| crystal | symmetry | case | theory | remark | result | experimental value |
|---|---|---|---|---|---|---|
| monoclinic BeAs2 | C2/c | under 12 GPa | DFT (r2SCAN) | - | calculated smallest direct gap 0.605 eV | - |
| tetragonal Be8CoIrAl2 | P-4m2 | under 3 GPa | PET-MAD-S 1.6 (machine-learned potential) | - | volume 9 Å³/atom | - |
| cubic IrAg7 | Fm-3m | under 12 GPa | CHGNet 0.3.0 (machine-learned potential) | - | volume 16 Å³/atom | - |
| Lu2ScAlO6 | C2/m | -3% uniaxial strain along [010] | MACE-MPA-0 (machine-learned potential) | - | energy relative to the unstrained cell 7.857 meV/atom; uniaxial stress, positive in tension -7.484 GPa | - |
| Ga2F3 | C2/m | at 8 GPa | DFT (LDA) | doubtful | hole mass (harmonic mean over directions) 1.855 m_e | - |
| trigonal Ir3NiGa2 | P-3m1 | - | PBEsol+DMFT | - | largest lasting moment of a d shell in the paramagnet 0.335 μB; largest instantaneous moment of a d shell 1.062 μB; mass enhancement of the quasiparticles 1.424 | - |
| hexagonal Eu2Zn2GeSn | P-6m2 | - | PET-OMat-S (machine-learned potential) | - | lowest optical phonon at the zone centre (negative if imaginary) -42.76 cm⁻¹ | - |
| tetragonal AgCuBi | I4/mmm | - | PET-MAD-S 1.6 (machine-learned potential) | - | bulk modulus 73 GPa | - |
| tetragonal triuranium silicide (U3Si) | I4/mmm | initial structure: C2/m | MS-PBEl | - | density of states within about 0.2 eV of the Fermi level 1.978 states/eV per atom; energy relative to the Fmmm structure 0.000 meV/atom | - |
| Cu3Au-type Pt3Sn | - | - | AM05 | - | volume 16 Å³/atom | volume 16.00 Å³/atom (diffraction) |
| double perovskite strontium yttrium tantalate | - | under 12 GPa | DFT (r2SCAN) | - | lattice constant a 5.687 Å; lattice constant b 5.755 Å; lattice constant c 9.859 Å; density 6.806 g/cm³; mean distance to the nearest neighbour 2.087 Å; shortest distance from Sr to its first shell of neighbours 2.436 Å | - |
| CoNiCu | P3m1 | - | DFT (r2SCAN) | - | density of states within about 0.2 eV of the Fermi level 0.903 states/eV per atom; mean Fermi velocity 3.488 10⁵ m/s; spin polarisation near the Fermi level -68.42 %; largest spin moment on one atom 1.942 μB; energy relative to the P4/nmm structure 50.38 meV/atom | - |
| rhombohedral Ta3Co3Al2 | R32 | - | PBEsol+DMFT | - | calculated band gap 0.0 eV | - |
| monoclinic strontium iron niobate (Sr2FeNbO6) | C2/m | uniaxial strain ∥ [010]: +2.4% | r²SCAN+rVV10 | not the ground state | net moment 0.5 μB/atom | - |
| rhombohedral In6PAs5 | R3 | - | hybrid DFT (HSE06) | - | energy of formation -0.4 eV/atom | - |
| monoclinic CoNiCu5 | Cm | - | EAM (force field) | - | bulk modulus 129 GPa | - |
| monoclinic Ba3Li3CdAu4 | Cm | - | DFT (PBEsol) | doubtful | volume 25 Å³/atom | - |
| Mo2GaC | P-6m2 | - | AM05 | - | calculated band gap 0.0 eV | Mo2GaC (P63/mmc): band gap 0 eV (a metal, no gap) |
| trigonal MgHfN2 | P3m1 | - | DFT (PBEsol) | - | shear modulus (Hill average) 66.70 GPa; Young's modulus (Hill average) 178.5 GPa; elastic constant C11 357.3 GPa; elastic constant C12 125.6 GPa; elastic constant C13 79.51 GPa | - |
| tetragonal MnPdP | P4/nmm | - | MACE-MPA-0 (machine-learned potential) | - | energy of formation -0.3 eV/atom | - |
| monoclinic VSeS | Pm | moments aligned ferromagnetically | rev-vdW-DF2 | - | density of states within about 0.4 eV of the Fermi level 0.617 states/eV per atom; spin polarisation near the Fermi level -8.45 %; largest spin moment on one atom 0.631 μB | - |
| ilmenite-type calcium stannate | - | sheared by +0.75% between the [0001] and [1-100] axes | GLLB-SC | - | calculated smallest direct gap 6.182 eV | - |
| BaIr2Tl5 | Immm | - | DFT (PBEsol) | - | density of states within about 0.2 eV of the Fermi level 0.477 states/eV per atom | - |
| triclinic K2Sb2SSe3 | P1 | - | DFT (r2SCAN) | - | mean electron mass 0.43 m_e | - |